Calculated properties

compound & symmetry & case & theory & average volume per atom [Å3/atom] & lab value \\
\hline
lead(II,IV) oxide & Pbam & +0.5% biaxial strain parallel to (001) & PBEsol & 16.7 & unstrained Pb3O4 (P42/mbc): volume 18.20 Å³/atom (293 K, diffraction) \\